Simulation summary

With vdW-DF2, we obtain for Zn₃P₂ in R-3c, no. 167 a cell volume per atom of 21 Å^3/atom. As measured, Zn3P2 (P42/nmc) has a volume of 18.59 Å³/atom (diffraction).
With r2SCANh, we obtain for GaAl₂Sb₃ in P3m1, no. 156 (P3m1 site ordering, fraction of unlike pairs = 33%) a calculated electronic band gap of 1.1 eV.
With PET-MAD-S 1.6 (machine-learned potential), we obtain for Ga3Al4P6Sb in R3m a B_0 of 75 GPa.
With optB88-vdW, we obtain for ZnTi₂Te₄ in C2/m, no. 12 an average DOS within approximately ±0.2 eV of the Fermi level of 0.854 states/eV per atom.
Calculations on GaSCl in Amm2, no. 38 with HSE06+D3 yield a cell volume per atom of 28 Å^3/atom.
Calculations on LaHg₂Cd in Fm-3m, no. 225 with r²SCAN yield a B_0 of 63 GPa.
With PBEsol+DMFT, we obtain for LiCo₂SbSe₄ in I-42m, no. 121 (-1.5% equibiaxial strain in (001), other strain components zero) a largest long-lived d-shell local moment in the paramagnetic state of 1.140 Bohr magnetons, a max. instantaneous d moment of 1.734 Bohr magnetons and a ratio of the quasiparticle effective mass to the band mass of 2.735.
With AM05, we obtain for CsRbHg₂SbP in P-3m1, no. 164 a C44 of 12.71 GPa, a Poisson's ratio (Hill) of 0.253, a longitudinal sound velocity v_l (polycrystalline) of 2.825 km s⁻¹, an isotropic aggregate V_S of 1.624 km s⁻¹ and a Debye temperature derived from elastic moduli of 165.1 K.
With GGA-PBEsol, we obtain for KLaNb2O6 in C2/m (on the lattice of KLaTi2O6) a calculated electronic band gap of 0.0 eV.
With GGA-PBEsol, we obtain for Cs₂CuAuI₆ in I4/mmm, no. 139 a C13 of 4.66 GPa, a C33 of 27.01 GPa, a C44 of 3.47 GPa, a Poisson's ratio (Hill) of 0.301, a longitudinal sound velocity v_l (polycrystalline) of 2.007 km s⁻¹ and an isotropic aggregate V_S of 1.071 km s⁻¹.
With HSE, we obtain for Sr₂ZrIrO₆ in C2/m, no. 12 a maximum spin magnetic moment on a single atom of 0.582 Bohr magnetons.
Calculations on C22H10Cl4N2 in P-1 (at 4 GPa) with r2SCAN+D3(BJ) yield a maximum distance from H to its first-shell neighbors of 1.083 Å and a ΔV/V_0 of -16.43 %.
With HSE06+D3, we obtain for RuO₄ in C2/c, no. 15 ((001)-plane biaxial strain: -2%) a calculated E_g (direct) of 3.901 eV, a strain energy of 1.644 meV/atom and a mean in-plane stress (negative in compression) of -0.511 GPa.
With HSE, we obtain for Nb₄Mo₈IrRh₃ in Cm, no. 8 ((001)-plane biaxial strain: +3%) a cell volume per atom of 16 Å^3/atom.
With OFR2, we obtain for NbC in F-43m, no. 216 an average DOS within approximately ±0.2 eV of the Fermi level of 0.479 states/eV per atom, a ⟨v_F⟩ of 5.503 10⁵ m/s and an energy relative to the rock-salt phase of 575.4 meV/atom.
With PET-OMat-S (machine-learned potential), we obtain for IrCu₄Ag₄ in I4/mmm, no. 139 a cell volume per atom of 15 Å^3/atom.
With r²SCAN, we obtain for In₄HgS₃ in P2/c, no. 13 a lattice constant a of 7.075 Å, a b of 8.293 Å, a cell length c of 6.860 Å, a mass density of 6.619 g/cc, an average nearest-neighbor distance ⟨d_NN⟩ of 2.787 Å and a conventional unit cell angle β of 109.5 deg.
Calculations on MoSe₂ in Pa-3, no. 205 with HSE yield an average DOS within approximately ±0.4 eV of the Fermi level of 0.063 states/eV per atom, a near-E_F spin polarization of -52.21 % and a maximum spin magnetic moment on a single atom of 2.222 Bohr magnetons.
With r2SCAN0, we obtain for Cs₂CdClI₃ in Immm, no. 71 a calculated electronic band gap of 3.9 eV.
Calculations on CsCoS₂ in R3m, no. 160 (lattice parameters set to CsIrS₂ values) with PBEsol+SOC yield a calculated E_g (direct) of 0.686 eV.
With GGA-PBEsol, we obtain for KInF3 in R-3 a cell volume per atom of 18 Å^3/atom.
With GGA-PBEsol, we obtain for CdZn₃S₃Se in Cm, no. 8 an isotropic aggregate V_S of 2.370 km s⁻¹ and a Debye temperature derived from elastic moduli of 285.2 K.
Calculations on PbHgTe2 in C2/m with TASK yield an average DOS within approximately ±0.4 eV of the Fermi level of 0.273 states/eV per atom.
With HSE06+D3, we obtain for CO2 in P42/mnm a calculated E_g (direct) of 8.740 eV, an orientationally averaged effective hole mass (harmonic average) of 3.393 m_0, a Voigt–Reuss–Hill shear modulus of 2.70 GPa, a Young's modulus (Voigt–Reuss–Hill average) of 7.05 GPa, a C11 of 6.14 GPa and a C12 of 5.60 GPa. Experimentally, CO2 (solid, Pa-3) has a Young's modulus of 13.12 GPa (80 K).
With DFT-LDA, we obtain for Cd2BiPSe6 in Cmc21 (remark: doubtful) an orientationally averaged effective hole mass (harmonic average) of 0.533 m_0.
Calculations on NbTe₄ in P4/mcc, no. 124 with GGA-PBEsol yield a cell volume per atom of 28 Å^3/atom. Measurements on it find a volume of 28.88 Å³/atom (diffraction).
Calculations on C6H7BrO3 in P1 with DFT-LDA yield a calculated electronic band gap of 4.3 eV.
With DFT-LDA, we obtain for PbBi₂Ta₂O₉ in I4/mmm, no. 139 (remark: doubtful: it includes the strain energy of another functional's geometry) a formation energy of -2.5 eV atom⁻¹.
With r2SCAN+rVV10, we obtain for Mn₂CrGeS₆ in R3, no. 146 (remark: doubtful: it includes the strain energy of another functional's geometry) a formation energy of -0.8 eV atom⁻¹.
Calculations on Eu₃SnZnTe₅ in R3m, no. 160 ((0001)-plane biaxial strain: +3%) with r²SCAN (remark: doubtful: the average over energy may be far from the value at the Fermi level itself, and can even change the other way) yield an average DOS within approximately ±0.2 eV of the Fermi level of 1.009 states/eV per atom and a near-E_F spin polarization of 93.09 %.
Calculations on LaRuC₂ in Cmcm, no. 63 with RPA@r2SCAN yield a formation energy of -0.2 eV atom⁻¹.
Calculations on GaB2NP2 in P3m1 with HSE yield a minimum optical phonon frequency ω_min at the Γ point (imaginary modes negative) of 147.9 cm^-1.